Within HSE06@PBE, the neutral S vacancy (site 2 of 2) in orthorhombic LiHS (Pmc21) (supercell of 24 atoms) is found to have a computed maximum gap around the Fermi energy of 4.709 eV and a computed occupied-unoccupied gap of 4.709 eV. When CdSe0.4Te0.6 (alloy) is measured, the band gap is 1.32 eV (minimum of gap versus composition). Within HSE06@PBE, monoclinic Cd5Se2Te3 (Cm) is found to have a computed maximum gap around the Fermi energy of 1.150 eV and a computed occupied-unoccupied gap of 1.150 eV. a tetragonal ThSi2(110) slab (I41/amd) (7.2 Å thick) was studied in r²SCAN, where its average DOS within approximately ±0.2 eV of the Fermi level equals 0.480 states/eV per atom. The neutral Se vacancy in rhombohedral MgGeSSe (R3m) (supercell of 28 atoms) was studied in HSE06@PBE, where its computed maximum gap around the Fermi energy equals 1.390 eV and its computed occupied-unoccupied gap equals 1.390 eV. Measurements on C (P63/mmc) find a band gap of 0.0 eV (film, 1 layer, electrical transport in field-effect transistors). A sheet of 2H graphite (C) (thickness 1 layer) was studied in HSE03, where its computed bandgap equals 0.00 eV. In the lab, K2Hg7 (P-3m1) shows a = 6.718, c = 6.413 Å (Rietveld refinement of powder diffraction data). Within GGA-PBEsol, trigonal K2Hg7 (P-3m1) (remark: doubtful) is found to have a lattice parameter along the a axis of 6.688 angstrom and a cell parameter along the c axis of 6.397 angstrom. a trigonal TiMoN2(10-10) slab (P-3m1) (9.9 Å thick) was studied in GGA-PBEsol, where its average DOS within approximately ±0.2 eV of the Fermi level equals 0.444 states/eV per atom. monoclinic HfTa2Nb3N6 (Pm) was studied in LDA, where its average DOS within approximately ±0.4 eV of the Fermi level equals 0.279 states/eV per atom. Within PBE0@PBE, a sheet of monoclinic Hf2ZrSe6 (C2/m) (thickness 1 layer) is found to have an electron affinity (EA) of 4.31 eV. a trigonal Ga3AsSb2(11-20) slab (P3m1) (6.4 Å thick) was studied in GGA-PBE, where its computed smallest direct gap equals 0.552 eV. Within GGA-PBE, trigonal Hg2SeTe (P3m1) is found to have a V/N of 33.9 Å³/atom. Within SevenNet-0 (machine-learned potential), a cubic HfOS(001) slab (P213) (5.7 Å thick) is found to have a surface energy σ of 1.17 J m-2. Within LDA, the neutral Mo vacancy in A15 Mo3Ga (Pm-3n) (32-atom supercell, Mo-rich conditions) (remark: doubtful: it includes the strain energy of another functional's geometry) is found to have a formation energy of 3.50 eV. monoclinic PdAuSn6Bi2 (P2) was studied in PET-MAD-S 1.6 (machine-learned potential), where its heat of formation equals -0.03 eV per atom. A sheet of orthorhombic SnSe (Pnma) (thickness 1 layer) was studied in rVV10, where its energy of cleavage equals 0.52 J m-2. As measured, ZrO2 (tetragonal, P42/nmc) has a mean surface energy of 0.9 J/m² (nanostructure, surface enthalpy, nanocrystalline samples, area from XRD crystallite size, oxide melt solution calorimetry). Within GGA-PBEsol, a tetragonal ZrO2(100) slab (P42/nmc) (7.2 Å thick) is found to have a surface energy σ of 1.10 J m-2. Within GGA-PBEsol, a (010) film of WMoSi4 (~8 Å thick ({001} of the parent tetragonal lattice), outermost Si replaced by Ge) is found to have a WF of 4.43 eV. Within GGA-PBEsol, the neutral Sr vacancy in tetragonal Sr2AsH (P4/mmm) (32-atom simulation cell, with respect to the elemental phases) is found to have a formation energy of 2.72 eV. Within PBE+rVV10L, tetragonal TaTiP2 (P4/mmm) is found to have an average DOS within approximately ±0.4 eV of the Fermi level of 0.605 states/eV per atom. NiCu5 (C2/m) was studied in GGA-PBEsol, where its shortest interatomic contact equals 2.493 angstrom. an orthorhombic W3MoSi8(010) slab (Immm) (11.8 Å thick) was studied in GGA-PBE, where its surface energy σ equals 2.45 J m-2. monoclinic Pd8GeSi7 (Pm) was studied in PET-MAD-S 1.6 (machine-learned potential), where its heat of formation equals -0.49 eV per atom. orthorhombic Hf6ZrMoN4 (Imm2) was studied in GGA-PBE, where its average DOS within approximately ±0.4 eV of the Fermi level equals 0.480 states/eV per atom. Al replacing Ga in trigonal In2GaSbAs2 (P3m1) (substituted fraction x = 1/4) was studied in HSEsol, where its computed occupied-unoccupied gap equals 0.192 eV.